Q: What does DFT-HSE06 give for the (100) face of ordered PbSe₀.₅Te₀.₅ (Pmn2₁) (9.1 Å film)?
A: The calculated band gap Eg is 1.3 eV.
Experimentally, bulk PbSe0.5Te0.5 (alloy, Fm-3m) has a band gap of 0.3 eV (300 K, optical gap).